MgScAlO$_{4}$ in R3m, -1.6% [11$\bar{2}$0] uniaxial strain by DFT (PBEsol) -> volume 10.7 Å³/atom
Au$_{2}$PbP$_{2}$ in Cmcm, +1.5% isotropic strain within the (010) plane by DFT (PBE) -> volume 22.2 Å³/atom; vs measured: unstrained Au2PbP2 (Cmcm): volume 20.64 Å³/atom (diffraction)
Pt2Ni3Cu5 in C2/m, +1.5% uniaxial strain along [100] by EAM (force field) -> volume 11.6 Å³/atom
Sc5Y2N7 in C2/m by DFT (PBEsol) -> volume 12.1 Å³/atom